Computed values

PBEsol gives a $\mathrm{Mn_{Ni}}$ center (site 4 of 4) in RuNiSi (space group Pm) (on 1 of 8 sublattice sites) a lattice parameter a of 5.011 Å, a lattice parameter b of 3.858 Å, a c-axis length of 7.384 Å, an average nearest-neighbor distance at the 13-coordinate dopant site of 2.612 Å and an atomic volume change ΔΩ/Ω$_{0}$ of 0.645 %.

PBE gives the (100) facet of NbW (space group Cmmm) (6.5 Å thick) a work function Φ of 3.8 eV.

r2SCAN predicts that the (11$\bar{2}$0) facet of CSi$_{3}$ (space group R3m) (6.8 Å thick) has a near-Fermi-level density of states (DOS, window half-width ≈ 0.2 eV) of 0.196 states/eV per atom.

PBE predicts that Fe2PtPdNi8 (space group Pm) has a lattice parameter a of 5.142 Å, a lattice parameter b of 3.601 Å, a c-axis length of 8.106 Å, a mass density of 10.26 g cm⁻³, an average nearest-neighbor distance of 2.476 Å and an angle β between the conventional lattice vectors a and c of 107.8 deg.

revPBE gives the (11$\bar{2}$0) facet of In$_{2}$GaAlSb$_{4}$ (space group R3m) (6.8 Å thick) a calculated lowest direct band-gap energy E$_{dir}$ of 0.557 eV.

r2SCAN gives the (0001) facet of Ru (10.7 Å thick) a γ$_{surf}$ of 2.8 J m-2.

r2SCAN+rVV10 gives a nanosheet of rhombohedral graphite (C) (space group R$\bar{3}$m) (1 layer thick) (remark: doubtful) a work function Φ of 4.3 eV. In experiments on C (graphene monolayer, P63/mmc), the work function is 4.4 eV (monolayer, UPS).

r2SCAN+D4 gives the (100) surface of Ag3Sb (space group Pmmn) (9.8 Å film) a calculated band gap of 0.0 eV. When bulk Ag3Sb (phase not stated) is measured, the band gap is 0 eV (metallic, no gap).